Simulation summary

tetragonal yttrium oxyfluoride in #129 by HSE06 → volume 13.3 Å³/atom; vs lab value: YOF (R-3m): volume 13.10 Å³/atom (diffraction)
mercurous fluoride (HgF) in #139, pressure: 1.5 GPa by PET-OMat-S+D3(BJ) (machine-learned potential) → volume 18.3 Å³/atom; vs lab value: HgF (I4/mmm) at ambient pressure: volume 18.25 Å³/atom (diffraction)
Eu2YAl6Ge6 in #162 by PET-OMat-S (machine-learned potential) → volume 21.9 Å³/atom
Co3PtSe4S4 in #12 by rVV10 → volume 18.0 Å³/atom
Os2CoGe in #216 by r2SCAN (remark: doubtful) → volume 13.8 Å³/atom
Co2NiCu2 in C2/m, +1% uniaxial strain along [010] by PBEsol → volume 10.8 Å³/atom
Mo2VSi2 in P4/mbm, +1.2% biaxial strain in the (001) plane by r2SCAN → volume 14.0 Å³/atom
Sc2GeCl2 in #166 by r²SCAN+D3(BJ) → volume 22.3 Å³/atom